First-principles data

K2B4O7 (P-1) by PBE+D3 => lattice constant a 6.501 Å, lattice constant b 9.650 Å, lattice constant c 10.445 Å, cell angle α 89.43 degrees, cell angle β 77.25 degrees, cell angle γ 78.85 degrees
chalcanthite (CuSO4·5H2O) by r2SCAN+D3 => lattice constant a 5.947 Å, lattice constant b 6.004 Å, lattice constant c 10.523 Å, cell angle α 77.33 degrees, cell angle β 82.45 degrees, cell angle γ 72.73 degrees; vs experimental value: a = 5.968, b = 6.096, c = 10.637 Å (single crystal, 100 K, single-crystal X-ray diffraction, on the paper's own axes)
D024 TiPd3 (P63/mmc) by r2SCAN+rVV10 => lattice constant a 5.485 Å, lattice constant c 8.960 Å; vs experimental value: a = 5.489, c = 8.964 Å
C54 titanium disilicide by vdW-DF2 => lattice constant a 4.913 Å, lattice constant b 8.512 Å, lattice constant c 8.662 Å; vs experimental value: a = 4.8, b = 8.268, c = 8.552 Å (diffraction, on the paper's own axes)